With GGA-PBE, we obtain for wurtzite ZnO (+2% uniaxial strain along [11-20]) a mean lateral strain ε_lat of -0.711 %.
Calculations on the Co-Cu compound CoCu [No. 12] with EAM (force field) yield a volume per atom of 11 A^3/atom.
Calculations on AgAu3C8 [Amm2] (on the lattice of AgAu3O8) with rev-vdW-DF2 yield a D(E) averaged from about 0.4 eV below to about 0.4 eV above EF of 0.452 states/eV per atom.
Calculations on an isolated sheet of ordered Hf0.5Zr0.5Si0.5Ge0.5Te4 (-1% uniaxial strain along a shortest lattice vector) with GGA-PBE yield a cell length a of 3.966 Å, a b of 11.04 Å, a ⟨dNN⟩ of 2.731 Å, a thickness excluding van der Waals radii of 7.442 Å, a shortest Te–neighbor distance in the first coordination shell of 2.643 Å and a maximum first-shell bond length around tellurium of 2.993 Å.
Calculations on palladium nickel silicide (PdNi3Si4) [No. 6] with GFN1-xTB (tight binding) (remark: doubtful: it relaxed to a cell whose proportions differ from the given one's by over 8%) yield a Voigt–Reuss–Hill shear modulus of 27.92 GPa and a VRH Young's modulus of 76.67 GPa.
With r²SCAN+D3(BJ), we obtain for VReS2Te2 [No. 187] (on the lattice of MoReS2Te2) a ⟨dNN⟩ of 2.535 Å and a mean V-site bond distance (CN = 6) of 2.657 Å.
Calculations on NaLaPb2O6 [Amm2] with r²SCAN (remark: doubtful) yield a D(E) averaged from about 0.2 eV below to about 0.2 eV above EF of 0.024 states/eV per atom.
Calculations on an isolated sheet of BiSbTe3 with PBE0@PBE yield a computed bandgap energy of 1.7 eV.
With GGA-PBE, we obtain for willemite-II Si3N4 (+0.8% uniaxial strain along [001]) a strain energy of 0.450 meV per atom and a uniaxial stress (tension positive) of 1.932 GPa.
Calculations on L10 FePt [No. 123] with r²SCAN yield a volume per atom of 14 A^3/atom. As measured, FePt (P4/mmm) has a volume of 13.80 Å³/atom (diffraction).
With r²SCAN+rVV10, we obtain for Hf2VCN2 [No. 156] (on the lattice of Ti2VCN2) a D(E) averaged from about 0.2 eV below to about 0.2 eV above EF of 0.327 states/eV per atom.
With GGA-PBEsol, we obtain for ZrGeO4 [No. 65] (+1% uniaxial strain along [100]) a total (electronic + ionic) dielectric constant of 24.
Calculations on lanthanum strontium niobium oxide (LaSr2NbO6) [No. 123] with SevenNet-0 (machine-learned potential) yield a volume per atom of 16 A^3/atom.
With GGA-PBEsol, we obtain for hexagonal BaTiO3 [P63/mmc] a Voigt–Reuss–Hill shear modulus of 81.96 GPa, a VRH Young's modulus of 209.1 GPa, a C11 of 273.9 GPa, a C12 of 94.27 GPa and a C13 of 87.08 GPa. Experiment gives BaTiO3 (P4mm) a Young's modulus of 110 GPa (ceramic, poled). Experiment gives BaTiO3 (tetragonal, P4mm) a shear modulus of 67 GPa (polycrystal, 293 K).
Calculations on GaAlN2 [P3m1] with GGA-PBE yield a formation energy per atom of -0.9 eV/atom.
With SevenNet-l3i5 (machine-learned potential), we obtain for hexagonal MoP (+2% biaxial strain in the (10-10) plane, other dimensions held) a strain energy of 18.34 meV per atom and a direction-averaged in-plane stress σip (positive for tension) of 9.567 GPa.
Calculations on GeSc2TeS3 [Imm2] (+1.2% biaxial strain in the (001) plane) with PET-OMat-S (machine-learned potential) yield a volume per atom of 24 A^3/atom.
With GGA-PBEsol, we obtain for ordered Ba0.5Sr0.5ZrO3 [No. 123] (remark: doubtful) a formation energy per atom of -3.4 eV/atom.
Calculations on an isolated sheet of molybdenum selenide (MoSe2) (+1% biaxial strain in its plane) with revPBE yield a lowest ω_opt(Γ) (< 0 if imaginary) of 153.9 1/cm.
With MACE-MPA-0 (machine-learned potential), we obtain for GaAl2BSb4 [No. 25] a formation energy per atom of 0.1 eV/atom.
Calculations on hcp Cu (at 4.5 GPa) with AM05 yield a D(E) averaged from about 0.2 eV below to about 0.2 eV above EF of 0.317 states/eV per atom and an average band velocity magnitude at EF of 9.665 10⁵ m/s.
Calculations on the Mn-Fe-Pt-Ni compound MnFe2Pt4Ni5 [No. 25] with r²SCAN yield a D(E) averaged from about 0.4 eV below to about 0.4 eV above EF of 0.521 states/eV per atom, a spin polarization near EF of -39.69 % and a maximum atom-resolved spin moment of 3.655 μB.
Calculations on the Ti-Ir-Au compound Ti6IrAu [No. 200] with revPBE yield a D(E) averaged from about 0.2 eV below to about 0.2 eV above EF of 1.217 states/eV per atom.
Calculations on lithium vanadium bromide (LiVBr4) [No. 109] with revPBE (remark: doubtful) yield a D(E) averaged from about 0.4 eV below to about 0.4 eV above EF of 0.506 states/eV per atom and a spin polarization near EF of 99.98 %.
Calculations on orthorhombic MgGeN2 [Pna21] with vdW-DF-cx yield a harmonic average of the effective mass of holes over crystal directions of 0.557 m0.
With r²SCAN+rVV10, we obtain for ordered InSe0.75S0.25 [No. 156] a lowest ω_opt(Γ) (< 0 if imaginary) of 18.23 1/cm.
Calculations on aluminum oxide (Al2O3) [No. 160] with GGA-PBEsol (remark: without LO-TO splitting) yield an ω_max(Γ) of 848 1/cm. Measurements on Al2O3 (corundum, R-3c) find a highest zone-centre phonon of 751 cm⁻¹ (ceramic, Raman backscattering).
With LAK, we obtain for Cs2Al2SO3 [No. 166] a computed bandgap energy of 4.4 eV.
With rVV10, we obtain for an isolated sheet of cobalt chloride (CoCl2) an ionization energy of 6.6 eV.
With GGA-PBE, we obtain for the Fe-Co-Pt compound Fe2CoPt5 [No. 123] (remark: doubtful: it includes the strain energy of another functional's geometry) a formation energy per atom of -0.2 eV/atom.
Calculations on Hg6S5Se [No. 156] with Stillinger-Weber (force field) yield a Voigt–Reuss–Hill shear modulus of 23.18 GPa, a VRH Young's modulus of 62.18 GPa, a C11 of 98.20 GPa, a C12 of 51.55 GPa, a C13 of 46.57 GPa and a C33 of 102.6 GPa.
Calculations on potassium bismuth titanium oxide (KBiTi2O6) [No. 12] (on the lattice of KBiZr2O6) with PBEsol+U yield a harmonic average of the effective mass of holes over crystal directions of 0.748 m0.